Calculated properties

compound, space group, case, experimental value, theory, remark, result
CuAl2O4, Fd-3m, -1% uniaxial strain along [111], unstrained CuAl2O4 (Fd-3m): volume = 9.40 Å³/atom (diffraction), PBEsol, -, V/N 9.4 Å³/atom
In₂Ga₃Al₂As₇, R3m, -, -, PET-OMat-S (machine-learned potential), -, V/N 25.4 Å³/atom
ordered Ta₀.₇₅Nb₀.₂₅Ru, I4/mmm, +1.6% uniaxial strain along [110], -, PET-MAD-S 1.6 (machine-learned potential), -, energy relative to the unstrained structure 1.851 meV per atom; applied uniaxial stress (σ > 0 for tension) 1.967 GPa
Co₆Pd₂SiGe₃, P3m1, -, -, PET-OMat-S (machine-learned potential), -, ΔH_f -0.20 eV atom⁻¹
CaAgAs, P6̄m2, -, -, HSE06, -, calculated band gap 0.00 eV
Sc₄Ni₃In, R3̄m, -, -, PET-OMat-S (machine-learned potential), -, ΔH_f -0.44 eV atom⁻¹
HfSnS3Se, Pm, -, -, rev-vdW-DF2, -, ΔH_f -0.98 eV atom⁻¹
Ti₃VRh₄, I4/mmm, -, -, PBEsol, -, transverse acoustic velocity v_T in polycrystalline form 2.772 km/s; θ_D from elastic constants 383.9 K
MgPd₆Ga, P4/mmm, -, -, AM05, doubtful: it includes the strain energy of another functional's geometry, ΔH_f -0.46 eV atom⁻¹
MoAu₂, Cmcm, -, -, r²SCAN, -, ΔH_f 0.29 eV atom⁻¹
ilmenite NiTiO₃, R3̄, +1% uniaxial strain along [0001], -, MACE-MPA-0 (machine-learned potential), -, energy relative to the unstrained structure 0.702 meV per atom; applied uniaxial stress (σ > 0 for tension) 2.155 GPa
Cd₄MgSTe₄, R3m, -, -, OFR2, -, direction-averaged hole mass m_h (harmonic mean) 0.260 m0
AgAuNiIn, P3m1, -, -, r2SCAN-L, -, V/N 17.4 Å³/atom
Cu₅BiO₅, C2/m, -, -, r²SCAN, -, V/N 11.7 Å³/atom
Ni₂AgCu₅, Pmm2, -2% uniaxial strain along [100], -, HISS, -, V/N 12.1 Å³/atom
NbO₂, I4₁/amd, -3% biaxial strain in the (001) plane, -, PBEsol, -, N(E) within ~0.2 eV of E_F 0.202 states/eV per atom; energy relative to the unstrained structure 54.43 meV per atom; average in-plane stress (tensile positive) -26.87 GPa
gupeiite (Fe₃Si), -, -1.5% uniaxial strain along [111], unstrained Fe3Si (Fm-3m): ordered moment = 2.2 μB (for Fe), HSE06, -, N(E) within ~0.2 eV of E_F 0.253 states/eV per atom; DOS spin polarization near E_F -6.89 %; maximum spin magnetic moment on a single atom 2.938 Bohr magnetons
Ga7P2Bi4Sb, R3m, -, -, r²SCAN, -, ΔH_f -0.10 eV atom⁻¹
ZrNi4Sb, F-43m, +1.2% biaxial strain in the (001) plane, -, PET-OMat-S (machine-learned potential), -, energy relative to the unstrained structure 1.351 meV per atom; average in-plane stress (tensile positive) 1.339 GPa
SrRuTeO₆, P3̄1m, -, -, MACE-MPA-0+D3(BJ) (machine-learned potential), -, V/N 14.9 Å³/atom
ordered InP₀.₅As₀.₅, P3̄m1, -, -, HSE12s, -, N(E) within ~0.4 eV of E_F 0.263 states/eV per atom
Sr₂HfPtO₆, Fm3̄m, at 5 GPa, -, r²SCAN, -, strong-absorption onset (α = 10 μm⁻¹) 4.335 eV; R(589 nm) 15.76 %; refractive index at 589 nm 2.316; k at 589 nm 0.000; refractive index at 193 nm 2.521; k at 193 nm 1.177
V₂Se₅, Pmmn, -, -, r²SCAN, -, direction-averaged hole mass m_h (harmonic mean) 0.770 m0
VNi, R-3m, -, -, PBEsol+DMFT, -, largest long-lived d-shell local moment in the paramagnetic state 0.254 Bohr magnetons; largest instantaneous d-electron local moment 1.921 Bohr magnetons; m*/m_band 1.399
Co₆CuAg, Pmm2, -, -, HSE06, "doubtful: the cells may be in different spin or electronic states, so their differences needn't come from the stated change", N(E) within ~0.2 eV of E_F 0.300 states/eV per atom; DOS spin polarization near E_F -25.88 %; maximum spin magnetic moment on a single atom 2.160 Bohr magnetons
Zr₈Rh, I4/mmm, -, -, rVV10, -, calculated band gap 0.00 eV
PtPd₃Ge₄, Pm, +3.38% shear strain between [100] and [010], -, PET-MAD-S 1.6 (machine-learned potential), -, energy relative to the unstrained structure 3.660 meV per atom; shear stress τ 2.142 GPa
YMn₂Co₂, I4/mmm, -1% biaxial strain in the (110) plane, -, PBEsol, doubtful, magnetic moment 0.00 μB per atom
RhRu5, Cmmm, -, -, BLYP, -, N(E) within ~0.2 eV of E_F 1.070 states/eV per atom
YPd5Al2, I4/mmm, -, -, PBEsol+SOC, -, N(E) within ~0.2 eV of E_F 0.258 states/eV per atom
K₂NiH₄, I4/mmm, -, -, PBEsol, -, calculated smallest direct gap 1.433 eV
La₃Y₂LuO₉, P3m1, -2.25% biaxial strain in the (10-10) plane, -, SG4, doubtful, direction-averaged hole mass m_h (harmonic mean) 3.756 m0